At the rMS-RPBEl level, monoclinic Al3AsGaN3 in #6 shows a volume per atom of 13 Å3/atom. According to PBEsol, hexagonal B4YZr in #191 has a volume per atom of 11 Å3/atom. According to mTASK, n = 2 Ruddlesden–Popper O7Sr3Ti2 (strained +2.25% in shear between [100] and [001]) has a theoretical direct gap Eg,dir of 3.175 eV. At the HSE06 level, monoclinic AlGaTe3 in #9 (ε_biax = -1% in the (100) plane) shows a lowest optical phonon frequency at Γ (imaginary shown as negative) of 37.70 cm-1. At the TM level, CaLa2GeN in P4/mmm shows a volume per atom of 24 Å3/atom. According to PBEsol, monoclinic Ge6Si3Sn in #8 (at 4 GPa) has a volume per atom of 22 Å3/atom. At the LDA level, tetragonal Al5Ir4Ta in #123 (remark: doubtful: it includes the strain energy of another functional's geometry) shows a formation enthalpy of -0.9 eV per atom. At the r2SCAN level, Pd2InGa in P4/mmm shows a lowest optical phonon frequency at Γ (imaginary shown as negative) of 72.67 cm-1. Experiment gives IInTe (P21/c) a volume of 38.96 Å³/atom (diffraction). According to LDA, triclinic IInTe in #2 has a volume per atom of 37 Å3/atom. Experimentally, unstrained O5V2 (Pmmn) has an electronic permittivity of 4 and a refractive index of 2.42. According to PBEsol, alpha-O5V2 in #59 (strained +0.75% in shear between [010] and [100]) has a lowest optical phonon frequency at Γ (imaginary shown as negative) of 63.09 cm-1, an ε∞ (isotropic average) of 5.457 and a directionally averaged long-wavelength refractive index of 2.336. According to r2SCAN, trigonal Au2BaLaSn2 in #164 has a theoretical bandgap of 0.0 eV. According to HISS, tetragonal GeLaNiSn2 in #107 has a theoretical bandgap of 0.0 eV. According to PBEsol, CsKIn2Pb2 in P4mm (remark: doubtful) has an electronic density of states near the Fermi level (within about 0.2 eV) of 0.167 states/eV per atom. According to r2SCAN+rVV10+SOC, tetragonal Cd4Se5Sn in #82 (ε_biax = +2% in the (001) plane) has a volume per atom of 30 Å3/atom. At the r2SCAN-L level, tetragonal Al2Co3Ge in #123 shows a formation enthalpy of -0.4 eV per atom. According to r2SCAN+SOC, trigonal Nb2ReS8Zr in #156 (ε_biax = +1.6% in the (0001) plane) has a theoretical bandgap of 0.0 eV. At the PET-OMAD-S (machine-learned potential) level, VCoGe in P63/mmc (-2.4% biaxial strain in the (0001) plane, other dimensions held) shows a strain-induced change in total energy of 24.54 meV per atom and a mean in-plane normal stress in the tension-positive convention of -14.35 GPa. In the lab, CuGaS4Zn2 (I-42m) shows a volume of 19.03 Å³/atom (299 K, diffraction). According to AM05, stannite-type CuGaS4Zn2 has a volume per atom of 19 Å3/atom. According to r2SCAN, tetragonal Nb2Si2Ti in #127 has a volume per atom of 16 Å3/atom. According to r2SCAN, orthorhombic BNi in #63 (-4.5% [010] uniaxial strain) (remark: without LO-TO splitting) has a highest Γ-point phonon frequency of 818 cm-1. Experimentally, unstrained NaO3 (Imm2) has a volume of 13.33 Å³/atom (diffraction). According to vdW-DF-C09, monoclinic NaO3 in #4 (-1% [001] uniaxial strain) has a volume per atom of 13 Å3/atom. At the rev-vdW-DF2 level, Ta2W2Ru in P-1 shows an electronic density of states near the Fermi level (within about 0.4 eV) of 0.730 states/eV per atom. According to PBEsol, Ti2Pt2NiCuAl2 in P-4m2 (at 10 GPa) has a ΔV/V0 of -4.717 %. According to r2SCAN+D3(BJ)-ATM, SrZrSO6 in P312 has a volume per atom of 13 Å3/atom. According to PET-OMAD-S (machine-learned potential), orthorhombic MoSi2Zr3 in #65 (remark: without LO-TO splitting) has a highest Γ-point phonon frequency of 346 cm-1. According to PBEsol, NaAgC2 in P4/mmm has a volume per atom of 18 Å3/atom. At the SevenNet-0 (machine-learned potential) level, tetragonal N4NbTi2Zr in #123 shows a volume per atom of 11 Å3/atom. According to HSE06, CsScSSe in R3m has a theoretical direct gap Eg,dir of 2.966 eV. According to r2SCAN+rVV10, trigonal HfMoS8Ti2 in #156 has a volume per atom of 20 Å3/atom. At the PBEsol level, tetragonal GaKS4Sn in #82 (ε_biax = -1.5% in the (001) plane) (remark: without LO-TO splitting) shows a highest Γ-point phonon frequency of 363 cm-1. According to HSE06, MgIn2Sc3Cu6 in Immm has a formation enthalpy of -0.3 eV per atom. In the lab, MgO3Ti (geikielite, R-3) shows a band gap of 3.7 eV. According to PBEsol+U, LiNbO3-type MgO3Ti in #161 has a theoretical direct gap Eg,dir of 3.999 eV.